Simulation summary

Sc₂AlGaN₄ [No. 8] / HSE06 / calculated band gap 2.20 eV
Ga₄In₄As₃PSb₄ [No. 156] / LDA / calculated band gap 0.00 eV
BN (boron nitride) [No. 187], two-dimensional crystal, 2-layer-thick film / rev-vdW-DF2 / calculated band gap 4.47 eV; vs observed: BN (P-6m2): optical gap 5.83 eV (film, 1 layer, UV-vis absorption)
Sb₆SSe₂Te₆ [No. 8] / r2SCAN+D3(BJ) / calculated band gap 0.35 eV
Pb2SeTe [R-3m] / LDA / calculated band gap 0.59 eV; vs observed: PbSe0.5Te0.5 (alloy, Fm-3m): band gap 0.3 eV (300 K, optical gap)
1T-hafnium(IV) selenide, two-dimensional crystal, 4-layer-thick film / HSE06@PBE / calculated band gap 1.13 eV; vs observed: bulk HfSe2 (CdI2 type, P-3m1): band gap 1.13 eV (indirect, optical absorption)
ordered WS₁.₅Se₀.₅ [No. 6], two-dimensional crystal, 1-layer slab / rev-vdW-DF2 / calculated band gap 1.82 eV
OsSbSe [No. 14], (001) slab, 11.8 Å thin film / HSEsol / calculated band gap 0.00 eV